DFT results

Formula; Symmetry; Theory; Result; measured
TiMnAl2; Cmcm; r²SCAN; "states at the Fermi level per eV per atom of its element (Ti 3d) 0.63; states at the Fermi level per eV per atom of its element (Mn 3d) 0.36; states at the Fermi level per eV per atom of its element (Al 3p) 0.077"; -
TiPt; Cmcm; r²SCAN; "permittivity at 633 nm (ε1) 0.66; permittivity at 633 nm (ε2) 23"; -
Ba5Ti4TaO15; Cmmm; r2SCAN+U; "resistivity times mean free path along worst axis 680 ×10⁻¹⁶ Ω m²; spin polarisation of current 100 %"; -
Sc6InSi2; Immm; r²SCAN; bulk modulus 79 GPa; -
Pd3Au2Bi; Cmmm; r²SCAN; "electrons per atom (filled shells, Pd 4d) 9.4; band centre from the Fermi level (filled shells, Pd 4d) -2.63 eV; electrons per atom (filled shells, Au 5d) 9.7; band centre from the Fermi level (filled shells, Au 5d) -4.35 eV; electrons per atom (filled shells, Bi 6s) 1.8; band centre from the Fermi level (filled shells, Bi 6s) -11.23 eV"; -
Ba4Zn4N; I4/mmm; r²SCAN; "interband ε2 (0.5 eV) 17; interband ε2 (0.75 eV) 23; interband ε2 (1 eV) 13; interband ε2 (1.25 eV) 10; interband ε2 (1.5 eV) 7.6; interband ε2 (2 eV) 5.3"; -
Sr2AgAu4Zn3; P-4m2; r²SCAN; "mean Bader charge (Sr) 1.47 e; mean Bader charge (Ag) -0.14 e; mean Bader charge (Au) -0.92 e; mean Bader charge (Zn) 0.30 e"; -
NaAgCuF5; C2/c; r²SCAN; "nearest neighbours (Cu–F) 1.90 Å; nearest neighbours (Ag–F) 2.21 Å; nearest neighbours (Na–F) 2.28 Å"; -
Sr2WN3; P-1; r²SCAN; "gap slope with pressure -11.7 meV/GPa; calculated gap slope with log volume 1.01 eV; calculated least direct gap slope with log volume 1.11 eV; hydrostatic bulk modulus 86.3 GPa"; -
Ag6Zn4Al; Cmcm; r²SCAN; "nearest neighbours (Ag–Al) 2.56 Å; nearest neighbours (Ag–Zn) 2.58 Å"; -
Ba2CoBr6; P21/c; r2SCAN+U+rVV10; magnetic moment 0.00 μB/atom; -
Al2(AsO4)(OH)3; C2/m; r²SCAN; "nearest neighbours (H–O) 0.97 Å; nearest neighbours (As–O) 1.67 Å; nearest neighbours (Al–O) 1.76 Å"; -
Na2CuRhF8; P-1; r²SCAN; "electron density of states mass 33 m_e; effective density of conduction states at 300 K 4.7e+21 per cm³; distance to the next conduction band of its spin 1.58 eV; hole mass 50 m_e; hole density of states mass 23 m_e; effective density of valence states at 300 K 2.7e+21 per cm³"; -
Ba3InBi; C2/m; r2SCAN+rVV10; "reflectance (450 nm) 38 %; reflectance (550 nm) 39 %; reflectance (633 nm) 41 %; reflectance (650 nm) 42 %"; -
BaZn2(AsO4)2; P21/c; r²SCAN; volume 16.0 Å³/atom; volume 15.90 Å³/atom (diffraction)
K2NiRh2O6; C2/m; r2SCAN+U; "field gradient Vzz (K) -4.69 ×10²¹ V/m²; field gradient's asymmetry (K) 0.06; quadrupole coupling size (K) 6.84 MHz; highest NQR line (K) 3.42 MHz; field gradient Vzz (Ni) -2.11 ×10²¹ V/m²; field gradient's asymmetry (Ni) 0.09"; -